Calculated properties

When NaCa2BiO5 (space group Immm) is calculated with HSE, the atomic volume is 15.0 A^3/atom. When BaLaTi2O6 (space group P4/mmm) is calculated with SevenNet-l3i5 (machine-learned potential), the K0 is 161 GPa. When AgNCO (space group Cm) is calculated with HSE, the calculated Eg^dir is 3.745 eV and the directionally averaged hole effective mass (harmonic mean) is 1.431 m₀. We ran rev-vdW-DF2 on Hf5S6Te4 (space group P3m1) and found that its atomic volume is 25.1 A^3/atom. When Rb2K2AuBr2Cl (space group P2/m) (biaxially strained by +2.4% in the (001) plane) is calculated with PET-OMAD-S (machine-learned potential), the strain energy Es is 2.369 meV atom⁻¹ and the avg. in-plane stress (+ = tension) is 0.428 GPa. We ran HLE17 on monoclinic copper germanium sulphide (applied [001]–[010] shear of +3.38%) and found that its calculated band gap is 0.76 eV. In experiments on unstrained Cu2GeS3 (Cc), the band gap is 1.65 eV (powder, 295 K, quantum-efficiency edge). When La2AlSi2 (space group Immm) is calculated with LDA (VWN), the electronic density of states near the Fermi level (within about 0.2 eV) is 0.771 states/eV per atom. When carbon ditelluride (space group Cmce) is calculated with rVV10, the atomic volume is 32.9 A^3/atom. We ran GGA-PBEsol on Cs2InBiI6 (space group Fm-3m) (-3% biaxial strain in the (111) plane) and found that its strain energy Es is 2.167 meV atom⁻¹ and its avg. in-plane stress (+ = tension) is -0.324 GPa. When SrFeAlSe4 (space group P4/nbm) is calculated with WC, the magnetization M is 0.65 μ_B/atom. When Rb2MoBr5I (space group I4mm) is calculated with AM05, the electronic density of states near the Fermi level (within about 0.2 eV) is 0.635 states/eV per atom, the spin polarization near EF is 100 % and the largest on-site spin moment is 1.718 μB. We ran GGA-PBEsol on Cs2TeCl4I2 (space group I4/m) and found that its ΔEf is -1.26 eV/atom. When SrCa2In4O9 (space group R32) is calculated with r²SCAN, the atomic volume is 14.1 A^3/atom. When hcp titanium (applied [0001]–[11-20] shear of +4.5%) is calculated with rSCAN, the average Fermi velocity is 2.939 10⁵ m/s, the strain energy Es is 5.831 meV atom⁻¹ and the τ is 2.241 GPa. When Ba2Li2HfS5 (space group C2/m) is calculated with r²SCAN, the Debye temperature from elastic constants is 287.8 K. We ran r²SCAN on V2Re7 (space group P-3m1) (biaxially strained by -1.6% in the (0001) plane) and found that its strain along the (0001) plane normal is 1.427 %.